Zr₄ZnCdN (space group P1̄), keeping the Zr₄ZnCdO lattice | HSE06 | calculated band gap: 0.0 eV
Co3Ni3GeSi5 (space group Pmm2), -0.5% biaxial strain in the (001) plane | PBEsol | calculated band gap: 0.0 eV
KLuO₂ (space group P6₃/mmc), under an applied pressure of 10 GPa | LDA | calculated band gap: 3.5 eV
K₂SrTa₂O₇ (space group I4/mmm) | HSE06 | calculated band gap: 3.6 eV [observed: band gap 3.8 eV (powder, diffuse reflectance)]
Na₂Nb₂SeS₅ (space group Cm), keeping the Ag₂Nb₂SeS₅ lattice | r2SCAN | calculated band gap: 0.0 eV
CsRbMnCl₄Br₂ (space group I4̄m2) | HSE06 | calculated band gap: 1.5 eV
high-temperature tetragonal La₂NiO₄ | HSE06 | calculated band gap: 2.6 eV [observed: band gap 4.0 eV (K2NiF4 type)]
C₁₀H₁₀Cl₄N₂Pt (space group C2/m) | LDA | calculated band gap: 0.7 eV
TiCuSiP (space group P4/nmm) | HSE12 | calculated band gap: 0.0 eV
La₂ZnSb₄ (space group P4̄m2) | HSE06 | calculated band gap: 0.0 eV
δ′-Ti2N (space group I41/amd), +2.4% uniaxial strain along [001] | HSE06 | calculated band gap: 0.0 eV
CH₃Br (space group P2₁/c) | HSEsol | calculated band gap: 5.5 eV
La₁₈Ir₃CoNi₂ (space group P1̄) | HSE06 | calculated band gap: 0.0 eV
2H-NbS₂, under uniaxial strain of +1% in the [112̄0] direction | PBEsol+DMFT | calculated band gap: 0.0 eV [observed: unstrained NbS2 (P63/mmc): band gap 0 eV (a metal, no gap)]
Na2TlInBr4 (space group Imma) | SCAN0 | calculated band gap: 3.9 eV
Ba₃BiAs₄ (space group Immm), +2.25% strain along [001], no Poisson relaxation | HISS | calculated band gap: 0.0 eV
Cs₃TaO₂S₂ (space group Imm2) | HSE06 | calculated band gap: 4.1 eV
C₅H₄N₂O₃Te₂ (space group P1̄) | TASK | calculated band gap: 2.4 eV
MnNi (space group Cmmm) | LDA+SOC (remark: doubtful) | calculated band gap: 0.0 eV [observed: MnNi (L1_0, P4/mmm): band gap 0 eV (a metal, no gap)]
CoSnH₆ (space group R3̄) | r2SCAN | calculated band gap: 0.0 eV
Ba₂BiTaO₆ (space group Pmm2) | PBEsol | calculated band gap: 1.8 eV [observed: Ba2BiTaO6 (R-3): band gap 3.2 eV (film, 40 nm, optical absorption)]
tetragonal CsO₂ | WC | calculated band gap: 0.0 eV
TaCo2Al (space group Fm-3m), +2% biaxial strain in the (110) plane, other dimensions held | r2SCAN | calculated band gap: 0.0 eV
R-Nb₂O₅, -1.5% (100) biaxial strain | DD-r2SCANH | calculated band gap: 4.5 eV [observed: unstrained Nb2O5 (phase not stated): band gap 3.48 eV]